formula  symmetry  system  functional  remark  computed band gap E_g [eV]  expt.
trigonal Ga4P3As  P3m1  -1% biaxial strain in the (11-20) plane  PBEsol+D3(BJ)  -  0.89  GaP0.75As0.25 (alloy, F-43m): band gap = 2.12 eV (300 K, indirect, single-crystal epitaxial film, optical measurement)
RbAsS2  Cc  +1% biaxial strain in the (010) plane  HSE06  -  2.82  -
F  P63/m  at 4 GPa  HSE06+D3  doubtful: two programs disagree under rVV10  6.48  -
Sn2Si7C  R3m  -0.75% biaxial strain in the (0001) plane  HSE06  -  0.00  -
Au4Ge4Bi3Sb  P3m1  -  HSE06  -  0.00  -
beta-TaNO  P21/c  -  HISS  -  3.74  band gap = 2.5 eV (approximate value)
trigonal Zr3S5Te  P3m1  +3% uniaxial strain along [11-20], other dimensions held  LDA+SOC  -  0.00  -
orthorhombic Ga2Al2B3P7  Imm2  -  PBE0  -  1.98  -
trigonal strontium magnesium phosphide (SrMg2P2)  P-3m1  +0.8% uniaxial strain along [0001]  N12-SX  -  2.10  -
Ba2LaFeO6  Fm-3m  on the lattice of Ba2ScFeO6  HSE06  doubtful: two programs disagree under PBEsol  2.45  -
tetragonal CuInSiS4  I-4  +1% biaxial strain in the (001) plane, other dimensions held  revM06  -  4.37  -
trigonal Sc2H2ClBr3  P3m1  -  HISS  -  4.24  -
tetragonal magnesium boron nitride  P4/mmm  -2.4% uniaxial strain along [001]  PBEsol  -  0.00  -
rhombohedral indium aluminum arsenide (In3Al2As5)  R3m  +4.5% uniaxial strain along [0001], other dimensions held  GW (G₀W₀@r2SCAN)  -  0.59  -
rhombohedral mercury magnesium zinc selenide (Hg3Mg3ZnSe7)  R3  -  DD-r2SCANH  -  2.00  -
hexagonal nickel indium antimonide (Ni2InSb)  P-6m2  -  LDA  -  0.00  -
cubic intermetallic TiMoZn4  F-43m  -  HSE12  -  0.00  -
HfO2  P42/nmc  +1.2% biaxial strain in the (100) plane  SCAN+rVV10  -  5.21  unstrained HfO2 (monoclinic, P21/c): band gap = 5.7 eV
hexagonal vanadium oxide (VO3)  P6322  -  PBEsol+SOC  -  0.00  -
NaLaRuH6  F-43m  +2.25% shear strain between [001] and [110]  HISS  -  4.34  -
orthorhombic SrVNO2  Ima2  on the lattice of SrNbNO2  evGW@r2SCAN  -  3.85  -
orthorhombic H2HgNCl  Pmma  -  HSE06+D3  -  3.87  -
tetragonal sodium silver gallium sulfide (NaAgGa2S4)  I-42m  -  PBE0  -  3.09  -
tetragonal YZnAsO  P4/nmm  on the lattice of YZnPO  evGW0@r2SCAN  -  1.85  unstrained YZnAsO (P4/nmm): band gap = 1.9 eV (optical)
tetragonal intermetallic Ti4TaPd3  P4/mmm  -  PBEsol  -  0.00  -
orthorhombic intermetallic TaIr  Cmmm  on the lattice of VIr  HSE12s  -  0.00  -
orthorhombic NbPSe  Immm  -  r2SCAN  -  0.00  -
tetragonal aluminum arsenate  I41/amd  -  HSE06  -  4.95  -
tetragonal potassium silver carbide (KAgC2)  P4/mmm  -  HSE06  -  3.45  -
CdS  P42/mnm  -1.2% uniaxial strain along [110]  DD-r2SCANH+SOC  -  2.84  unstrained CdS (hexagonal (greenockite)): band gap = 2.42 eV (direct)
Sc2AuZn  P4/mmm  -  PBEsol  -  0.00  -
hexagonal intermetallic HfAgGa  P-6m2  on the lattice of HfPdGa  MS2  -  0.00  -